With CHGNet 0.3.0 (machine-learned potential), we obtain for BaVAs2O8 [C2/m] (-0.5% biaxial strain in the (001) plane) an average volume per atom of 15.1 Å³ per atom. In experiments on unstrained BaVAs2O8 (P21/c), the volume is 13.99 Å³/atom (diffraction).

With r2SCAN+D3(BJ), we obtain for V2Pt2Se7Te [P3m1, #156] (alternating spin-up and spin-down (10-10) planes) an average volume per atom of 21.8 Å³ per atom.